Calculated properties

Q: What does r²SCAN give for In2 Mg1 Rh2 in Imma, orthorhombic?
A: The incompressibility is 101 GPa.

Task: estimate the r²SCAN result for B1 H6 Li2 N1 in R3̄, rhombohedral.
Answer: incompressibility 16 GPa

Q: What does r²SCAN give for Eu1 Ni1 Si2 in Cmcm, orthorhombic?
A: The incompressibility is 104 GPa.

Task: estimate the r²SCAN result for Al3 Ba2 Pd2 in C2/m, monoclinic.
Answer: incompressibility 58 GPa

Task: estimate the r²SCAN result for Eu1 Si6 in Cmcm, orthorhombic.
Answer: incompressibility 84 GPa

Q: What does r²SCAN+rVV10 give for Al1 Ca2 Pt1 in R3m, rhombohedral?
A: The incompressibility is 32 GPa.

Q: What does r²SCAN give for Cu2 Se1 Y2 in R3̄m, rhombohedral?
A: The incompressibility is 80 GPa.

Q: What does r²SCAN give for B7 Li3 O12 in P1̄, triclinic?
A: The incompressibility is 65 GPa.

Q: What does r²SCAN give for Ag2 Ge2 Sc1 Y1 in P3m1, trigonal?
A: The incompressibility is 92 GPa.

Q: What does r²SCAN give for Cu4 Ni2 Sr1 in I4/mmm, tetragonal?
A: The incompressibility is 113 GPa.

Task: estimate the r²SCAN result for CaY2BiO6 in R3.
Answer: incompressibility 121 GPa

As measured, LuAu2In (Fm-3m) has a bulk modulus of 112.5 GPa (powder).
Q: What does r²SCAN give for Heusler LuAu₂In?
A: The incompressibility is 109 GPa.

Q: What does r²SCAN give for Pd9 Pt2 Zn1 in P4/mmm, tetragonal?
A: The incompressibility is 192 GPa.

Q: What does r²SCAN give for Ge1 Ni1 Si2 Sr1 in I4mm, tetragonal?
A: The incompressibility is 90 GPa.

Task: estimate the r²SCAN+rVV10 result for Ag1 Cl6 Hf1 K1 in P3̄1c, trigonal.
Answer: incompressibility 18 GPa

Q: What does r²SCAN give for Pd5 Zn3 in Cmmm, orthorhombic?
A: The incompressibility is 163 GPa.

Task: estimate the r²SCAN result for KMgCoH6 in P312.
Answer: incompressibility 34 GPa

Q: What does r²SCAN give for Cr2OSe in P21/m?
A: The incompressibility is 89 GPa.

Q: What does r²SCAN give for Cu4 Gd4 Rb2 S9 in C2/m, monoclinic?
A: The incompressibility is 58 GPa.

Q: What does r²SCAN+rVV10 give for Sb1 Se6 Te2 in C2/m, monoclinic?
A: The incompressibility is 32 GPa.

Q: What does r²SCAN give for C2 La2 N4 O1 in C2/c, monoclinic?
A: The incompressibility is 99 GPa.

Q: What does r²SCAN give for Ag1 Al2 Ba1 Sn1 in I4mm, tetragonal?
A: The incompressibility is 53 GPa.

Q: What does r²SCAN give for La2 N3 Nb2 in C2/m, monoclinic?
A: The incompressibility is 137 GPa.

Q: What does r²SCAN give for Hg₂Nb₂O₇ pyrochlore?
A: The incompressibility is 168 GPa.